Calculated properties

compound, space group, case, functional, remark, result, lab value
monoclinic ordered Sn₀.₃₇₅Si₀.₆₂₅, Pm, -, GFN1-xTB (tight binding), -, average volume per atom 25.6 Å³ per atom, -
tetragonal YSi₂TaO₈, I-4m2, -, SevenNet-l3i5 (machine-learned potential), -, average volume per atom 11.3 Å³ per atom, -
monoclinic PtVGeSi, Pm, (001)-plane biaxial strain: +1.5%, PBEsol, -, cell length a 5.799 Å; b-axis length 3.310 Å; lattice parameter c 6.309 Å; calculated density 9.512 g cm⁻³; average nearest-neighbour interatomic distance 2.478 Å; shortest center-to-vertex distance in the Pt coordination polyhedron 2.387 Å, -
rhombohedral sodium bismuth oxide NaBiO₂, R-3m, -, MACE-MPA-0 (machine-learned potential), -, frequency of the lowest Γ-point optical mode (negative values denote imaginary frequencies) -95.69 cm-1, -
RbSO2F, P21/m, +2% biaxial strain in the (001) plane, PBEsol+D3, -, average volume per atom 18.3 Å³ per atom, unstrained RbSO2F (P21/m): volume = 19.16 Å³/atom (diffraction)
rhombohedral yttrium scandium aluminum nitride YSc₃AlN₅, R3m, -, PBEsol, doubtful: the gap is so narrow that the bands may be crossed or inverted, calculated electronic band gap 0.02 eV, -
trigonal TiMoS₂Se₂, P3m1, uniaxial strain ε = +0.5% along [11-20], GFN1-xTB (tight binding), doubtful: it relaxed to a cell whose proportions differ from the given one's by over 8%, average volume per atom 18.7 Å³ per atom, -
trigonal cesium gold sulfide CsAu₃S₂, P-3m1, -, PBE, -, average volume per atom 33.2 Å³ per atom, volume = 28.11 Å³/atom (diffraction)